HSEsol run on Cs2HfF6 (P-3m1) (remark: without LO-TO splitting) finished: ω_max(Γ) = 592 cm-1
BEEF-vdW run on pyrite-type MnSe₂ (Pa3̄) finished: unit-cell edge length a = 6.473 angstrom; vs measured: a = 6.428 Å (single crystal, single-crystal X-ray diffraction)
r2SCAN+rVV10 run on monoclinic O₂W (P2₁/c) finished: mean atomic volume = 11 Å3/atom; vs measured: volume 11.09 Å³/atom (diffraction)
BEEF-vdW run on sodium cobalt oxide (Na₇Co₂O₆) (C2/c) finished: Co spin magnetic moment ms = 2.40 Bohr magnetons, O spin magnetic moment ms = 0.27 Bohr magnetons